{"compound": "rock salt magnesium sulphide", "space_group": "Fm-3m", "method": "LDA", "volume [Å³/atom]": 16.9, "observed": "volume = 17.61 Å³/atom (diffraction)"}
{"compound": "MgZnO2", "space_group": "R3m", "method": "rigid-ion Morse (force field)", "volume [Å³/atom]": 11.9}
{"compound": "NiCuAl2", "space_group": "R3m", "method": "EAM (force field)", "remark": "doubtful: it relaxed to a cell whose proportions differ from the given one's by over 8%", "elastic constant C44 [GPa]": 30.76, "Poisson's ratio (Hill average)": 0.336, "longitudinal speed of sound in a polycrystal [km/s]": 4.825, "transverse speed of sound in a polycrystal [km/s]": 2.400, "elastic Debye temperature [K]": 331.9}
{"compound": "Mg3ZnO4", "space_group": "Pmm2", "system": "+1.5% biaxial strain in the (010) plane", "method": "PBEsol", "longest distance from O to its first shell of neighbours [Å]": 2.093, "strain normal to the (010) plane [%]": -1.066}
{"compound": "B3 aluminium antimonide", "method": "HSE06", "calculated band gap [eV]": 1.82, "observed": "band gap = 1.58 eV (zincblende, 300 K)"}
{"compound": "NaAuC2N2", "space_group": "R-3", "system": "pressurized to 5 GPa", "method": "r²SCAN+rVV10", "volume [Å³/atom]": 14.5}
{"compound": "In3SbTe6", "space_group": "R3m", "method": "r²SCAN+D3(BJ)", "density [g/cm³]": 6.477, "mean distance to the nearest neighbour [Å]": 2.950, "lattice constant a [Å]": 4.257, "lattice constant c [Å]": 60.37, "mean distance from the In site to its 6 nearest neighbours [Å]": 3.010}
{"compound": "SnGeSSe", "space_group": "P21/m", "system": "-1.5% biaxial strain in the (001) plane", "method": "GW (G0W0@PBEsol)", "calculated band gap [eV]": 0.52}
{"compound": "MgCdSSe", "space_group": "R3m", "system": "under uniaxial strain of +0.75% in the [11-20] direction", "method": "PBEsol", "mean electron mass [m_e]": 0.15}
{"compound": "AgAsS2", "space_group": "R-3m", "method": "revPBE+D3", "remark": "without LO-TO splitting", "top optical phonon [cm-1]": 267}
{"compound": "HfZrCN", "space_group": "R3m", "method": "TPSS", "density of states within about 0.2 eV of the Fermi level [states/eV per atom]": 0.242, "mean Fermi velocity [10⁵ m/s]": 8.535}
{"compound": "V2TaTiC4", "space_group": "P2/c", "method": "PBE", "density of states within about 0.4 eV of the Fermi level [states/eV per atom]": 0.427}
{"compound": "cristobalite-type boron orthophosphate", "system": "under uniaxial strain of +0.5% in the [100] direction", "method": "r²SCAN+D4", "remark": "doubtful", "hole mass (harmonic mean over directions) [m_e]": 3.630}
{"compound": "Sc2ZnSiO6", "space_group": "P21/c", "system": "+2.25% shear strain between [100] and [010]", "method": "PBEsol", "energy relative to the unstrained cell [meV/atom]": 1.266, "shear stress [GPa]": 1.891}
{"compound": "InAlN2", "space_group": "P3m1", "method": "PBE", "remark": "without LO-TO splitting", "top optical phonon [cm-1]": 691}
{"compound": "InGaAl2O6", "space_group": "R3", "system": "+3% uniaxial strain along [11-20]", "method": "SevenNet-0+D3(BJ) (machine-learned potential)", "volume [Å³/atom]": 9.9}